Q: What does r²SCAN give for LiPO2F2 (space group P-421m)?
A: The formation enthalpy is -2.68 eV per atom.

Task: estimate the r2SCAN+rVV10 result for RbMn4AsSe3 (space group Amm2, #38).
Answer: density ρ 4.16 g/cc, decomposition energy (negative if stable) 41 meV per atom and energy of cohesion 3.75 eV per atom

Q: What does r²SCAN give for intermetallic YAuCd (space group P-62m, #189)?
A: The formation enthalpy is -0.73 eV per atom.

Q: What does r²SCAN give for intermetallic ScRh2Cu (space group Fm-3m, #225)?
A: The V/N is 14.4 Å³ per atom.

Task: estimate the r2SCAN+U, with Eu²⁺ and U = 5 eV result for NaEuPS4 (space group Ama2, #40).
Answer: position of the lowest unoccupied 4f level (r2SCAN+U) 10.8 eV and r2SCAN+U energy of the highest occupied 4f state 0.3 eV

Q: What does PET-MAD, harmonic (on a structure that the potential relaxed and DFT didn't) give for the rubidium beryllium fluoride RbBe2F5 (space group R3, #146)?
A: The lowest zone-center optical phonon frequency (MLIP, imaginary shown as negative) is 76 1/cm, the ω_max(Γ) (MLIP, no LO-TO splitting) is 1016 1/cm, the lowest cell-doubling zone-boundary phonon frequency (MLIP, imaginary modes shown as negative) is 11 1/cm, the largest imaginary phonon frequency from a machine-learning potential (given as negative, 0 if none) is 0 1/cm, the MLIP maximum phonon frequency is 1092 1/cm and the first moment of the normalised phonon DOS from a machine-learned potential is 385 1/cm.

Task: estimate the PBE result for the cesium tin chloride CsSnCl3 (space group P-3m1, #164).
Answer: formation enthalpy -1.44 eV per atom

Q: What does r2SCAN+U give for Pr2NiO4 (space group I4/mmm)?
A: The current spin polarization P (maximized over direction) is 0.0 %, the largest altermagnetic band splitting is 0.00 eV and the average AM spin splitting is 0.000 eV.

Task: estimate the r²SCAN result for the barium manganese zinc phosphide BaMnZnP2 (space group I-4m2, #119).
Answer: formation enthalpy -0.93 eV per atom

Task: estimate the r2SCAN+U result for MnVReO7 (space group R3).
Answer: density ρ 3.55 g/cc

Q: What does r²SCAN give for intermetallic Na4Au3 (space group P6/mmm, #191)?
A: The formation enthalpy is -0.28 eV per atom.

Q: What does r²SCAN give for Mg3SiTe (space group P4/nmm, #129)?
A: The V/N is 26.3 Å³ per atom.

Q: What does r²SCAN give for LiSiBO4 (space group P1, #1)?
A: The density ρ is 2.77 g/cc, the decomposition energy (negative if stable) is -6 meV per atom and the energy of cohesion is 6.17 eV per atom.

Task: estimate the r2SCAN+rVV10 result for the rubidium lutetium magnesium selenide RbLuMg3Se5 (space group P6_3mc, #186).
Answer: net magnetization 0.00 μ_B/atom

Task: estimate the HSE06 result for aragonite CaCO3.
Answer: V/N 11.4 Å³ per atom
In the lab, it shows a volume of 11.35 Å³/atom (diffraction).

Task: estimate the r2SCAN+rVV10 result for the protactinium fluoride PaF5 (space group P4/n, #85).
Answer: density ρ 7.39 g/cc and energy of cohesion 5.89 eV per atom
Experimentally, PaF5 (tetragonal, I-42d) has a density of 6.28 g/cm³.

Q: What does r²SCAN give for the potassium palladium arsenide KPd2As (space group R-3m, #166)?
A: The density ρ is 5.18 g/cc, the decomposition energy (negative if stable) is 79 meV per atom, the energy of cohesion is 3.35 eV per atom and the density of states at the Fermi level is 0.92 per eV per atom.

Q: What does PBE give for the lithium barium niobium oxide LiBaNbO4 (space group Cc, #9)?
A: The density ρ is 4.24 g/cc, the decomposition energy (negative if stable) is 22 meV per atom and the energy of cohesion is 6.01 eV per atom.

Q: What does HSE06 give for RbSb2O3Br (space group Fmm2, #42)?
A: The calculated E_g (direct) is 4.53 eV.

Task: estimate the r2SCAN+rVV10 result for intermetallic Rb3Ag3Bi2 (space group R-3m, #166).
Answer: calculated electronic band gap 1.28 eV

Task: estimate the PBEsol+DMFT at 600 K with a fixed double counting, paramagnetic result for the cobalt platinum hydride Co3PtH (space group Pm-3m, #221) (double counting: fixed, kelvin: 600).
Answer: DMFT gap in the paramagnetic phase 0.0 eV, effective mass enhancement from dynamical mean-field theory 2.3, Sommerfeld coefficient γ per formula unit from DMFT 76.5 mJ/(mol K²), maximum persistent local moment μ_loc (one Cartesian component, paramagnetic DMFT) 0.9 Bohr magnetons and maximum instantaneous local moment along a single axis (DMFT) 1.64 Bohr magnetons

Q: What does r²SCAN give for intermetallic BaPd3Pb2 (space group P6/mmm, #191) (no spin)?
A: The calculated electronic band gap is 0.00 eV.

Q: What does r2SCAN+rVV10 give for the cesium mercury cadmium chloride Cs2HgCdCl6 (space group Fm-3m, #225)?
A: The density ρ is 4.54 g/cc and the energy of cohesion is 2.83 eV per atom.

Task: estimate the r²SCAN result for the copper sulfide Cu2S (space group Cmcm, #63).
Answer: density ρ 5.44 g/cc, decomposition energy (negative if stable) 20 meV per atom and energy of cohesion 3.78 eV per atom
In experiments on Cu2S (chalcocite, orthorhombic), the density is 5.6 g/cm³. In experiments on Cu2S (phase not stated), the cohesive energy is 3.55 eV per atom (heats of formation).

Task: estimate the PBE result for the lithium barium arsenide LiBa2As (space group P6_3/mmc, #194).
Answer: formation enthalpy -0.69 eV per atom

Q: What does HSE06 give for the bismuth copper selenide BiCuSe2 (space group P3m1, #156)?
A: The calculated E_g (direct) is 0.80 eV.

Task: estimate the r2SCAN+U result for the silver manganese oxide Ag2Mn3O8 (space group C2/m, #12).
Answer: V/N 11.3 Å³ per atom

Q: What does r2SCAN+rVV10 give for MnVF4 (space group Cmmm)?
A: The maximum local moment m_max is 4.21 Bohr magnetons, the saturation magnetization is 0.31 T and the energy advantage of parallel spin alignment over the best alternative arrangement is -19 meV per magnetic atom.

Q: What does r2SCAN+U give for CrVO4-type VPO4?
A: The density ρ is 3.76 g/cc.

Q: What does r2SCAN+U give for wolframite-type NiMoO4?
A: The m_net per magnetic atom (spins free to rotate) is 0.00 Bohr magnetons.

Q: What does r²SCAN give for the barium calcium technetium oxide BaCaTc2O6 (space group Pmc2_1, #26)?
A: The maximum local moment m_max is 1.46 Bohr magnetons, the saturation magnetization is 0.00 T and the energy advantage of parallel spin alignment over the best alternative arrangement is -317 meV per magnetic atom.

Q: What does r²SCAN give for YNi2Ga3 (space group P6/mmm)?
A: The V/N is 15.4 Å³ per atom.